With HSE, we obtain for TaW4Ir5 (P4/mmm) a density of states within about 0.2 eV of the Fermi level of 0.376 states/eV per atom.

Calculations on Vac_Fe^0 in cubic Al1 Fe1 Ru1 Ta1 (F-43m) (32-atom cell) with r2SCAN+rVV10 (remark: doubtful: the moment doesn't fit the electron count, so bands are partly filled on this k-mesh) yield a net spin moment of the cell of 1.629 μB and a largest spin moment on one atom of 0.907 μB.

Calculations on a vanadium-on-Nb substitution (14-fold site) in tetragonal Fe1 Nb4 Ta3 (P4/mmm) (1 in 16) with MACE-MPA-0 (machine-learned potential) yield a substitution energy of 0.20 eV.

With GGA-PBEsol, we obtain for Vac_Sb^0 (site 1 of 7) in triclinic Ga6 In1 Sb7 (P1) (28-atom cell) a calculated gap between filled and empty levels of 0.000 eV.

Calculations on a 2D sheet of hexagonal tantalum ditelluride (TaTe2) (P-6m2) (4 layers) with LDA (remark: doubtful) yield a cleavage energy of 0.50 J/m2.

Calculations on the (101) surface plane of tetragonal As1 Au1 Zr4 (P4/mcc) (4.2 Å film) with HSE yield a calculated band gap of 0.00 eV.

With PET-OMAD-S (machine-learned potential), we obtain for Vac_S^0 (site 2 of 4) in trigonal Cd3 S4 Te2 Zn3 (P3m1) (36-atom cell, from the pure elements) a formation energy of 2.98 eV.

With HSE03, we obtain for monoclinic gallium tantalate (GaTaO4) (C2/m) a calculated band gap of 5.10 eV. Experimentally, GaTaO4 (P2/c) has a band gap of 4.61 eV (powder, diffuse reflectance).

With MACE-MPA-0 (machine-learned potential), we obtain for Ga_Ge in hexagonal Co1 Cr1 Ge1 (P6_3/mmc) (1 in 12) a substitution energy of 0.00 eV.

Calculations on Vac_Te^0 (site 2 of 2) in hexagonal Ba1 Pd1 Te1 (P-6m2) (36-atom cell) with GGA-PBEsol yield a density of states within about 0.4 eV of the Fermi level of 0.206 states/eV per atom.

Calculations on a thin film exposing the (001) face of N3 Sc2 Zr1 (about 10 Å thick ({110} on the underlying cubic axes), with Y for the outermost Sc) with r²SCAN yield a work function of 3.15 eV.

Calculations on tetragonal In5 Ti2 (P4/mbm) with r²SCAN yield a density of states within about 0.4 eV of the Fermi level of 0.618 states/eV per atom.

Calculations on the (10-10) surface of Mg3RhCu2In3 (P-62m) (19.7 Å film) with HSE yield a density of states within about 0.2 eV of the Fermi level of 0.339 states/eV per atom.

Calculations on Vac_Pd^0 (10-fold site) in tetragonal As2 Pd7 Sc1 (I4/mmm) (30-atom cell) with r²SCAN yield a mean outward shift of the defect site's first shell of neighbours of -0.025 Å and a largest shift of a host atom of 0.081 Å.

Calculations on Vac_Ge^0 in rhombohedral Ag3 Ge1 Mg4 (R-3m) (32-atom cell, from the pure elements) with HSE (remark: doubtful: it includes the strain energy of another functional's geometry) yield a formation energy of 0.55 eV.

Calculations on the (100) surface plane of tetragonal Ni1 O2 Rb3 (P4_2/mnm) (12.5 Å film) with r²SCAN yield a density of states within about 0.2 eV of the Fermi level of 0.519 states/eV per atom and a largest spin moment on one atom of 0.966 μB.